Computed values

Compound; Space group; Case; Method; Remark; Cell volume per atom [Å³ per atom]; lab value
orthorhombic RuCoNi2Al4; No. 47; -; PET-OMat-S (machine-learned potential); -; 12.3; -
HfZr2NbO8; P-4m2; -; PBE; -; 11.2; -
CoGe; Pm-3m; -; PBEsol; -; 12.0; -
monoclinic CuCrP2O7; No. 5; -; PBE+U; -; 11.2; -
monoclinic Ge4S2SeTe; No. 6; -2% biaxial strain in the (001) plane; rev-vdW-DF2; -; 22.7; -
rutile GeO2; -; +0.5% biaxial strain in the (001) plane; r2SCAN; -; 9.5; unstrained GeO2 (P42/mnm): volume 9.20 Å³/atom (diffraction)
trigonal Cd2ZnSeTe2; No. 156; +1.5% biaxial strain in the (0001) plane; PBE; -; 32.7; -
FeCoPtNi; Pmmm; +1% biaxial strain in the (001) plane; PET-OMat-S (machine-learned potential); -; 12.5; -
face-centered cubic Ru; -; -; SCAN; -; 13.4; Ru (P63/mmc): volume 13.55 Å³/atom (diffraction)
orthorhombic TiNb2Si6; No. 21; -; PW91; -; 14.6; -
4H-SiC; No. 186; at 10 GPa; PBEsol; -; 9.9; SiC (R3m) at ambient pressure: volume 10.36 Å³/atom (diffraction)
InGaPAs; R3m; -; GFN1-xTB (tight binding); -; 24.4; -
monoclinic SnGeO4; No. 14; -1% biaxial strain in the (001) plane; PET-OMat-S (machine-learned potential); -; 11.0; -
monoclinic ScAl3N4; No. 8; -; r2SCAN; -; 11.3; -
monoclinic Cd2Sn2S3Se; No. 8; -; LDA; -; 22.2; -
rhombohedral In4NP2As; No. 160; -; GFN1-xTB (tight binding); -; 24.5; -
monoclinic MnBr2; No. 12; -; rVV10; -; 26.8; -
triclinic Al12P6As3BiSb2; No. 1; -; PET-OMat-S+D3(BJ) (machine-learned potential); -; 23.0; -
tetragonal MgZnSe2; No. 123; -; LDA; -; 19.0; -
CoFe; Amm2; -1% uniaxial strain along [001]; EAM (force field); -; 11.3; unstrained CoFe (Pm-3m): volume 11.66 Å³/atom (diffraction)
PtCo3Si4; Amm2; -; MACE-MPA-0 (machine-learned potential); -; 12.0; -
c-Si; -; -; MACE-MPA-0 (machine-learned potential); -; 20.4; volume 20.02 Å³/atom (298 K, diffraction)
orthorhombic LaAlO3; No. 74; -; SevenNet-0 (machine-learned potential); -; 11.1; LaAlO3 (Pm-3m): volume 11.11 Å³/atom (diffraction)
InGaS3; R3c; -; PET-OMat-S (machine-learned potential); -; 20.8; -
HNiO2; C2/m; -; PET-OMat-S (machine-learned potential); doubtful: this method may have relaxed the cell to another structure than the given one; 8.4; -
monoclinic SnGe4SiN8; No. 12; -1.2% biaxial strain in the (010) plane; PBE; -; 10.3; -
cubic Li3Bi; No. 225; at 2 GPa; LDA; -; 16.8; -
Au2Ni3Sb2; Cm; -; MACE-MPA-0 (machine-learned potential); -; 17.2; -
IrAl3; P-6m2; -; PBE; -; 15.5; -
SiGe; P63/mmc; -; GFN1-xTB (tight binding); -; 23.2; -
triclinic Hf2Sn2SeS7; No. 1; -; PBEsol; -; 20.2; -
tetragonal Sr2HfSnO6; No. 123; -; MACE-MPA-0+D3(BJ) (machine-learned potential); -; 13.8; -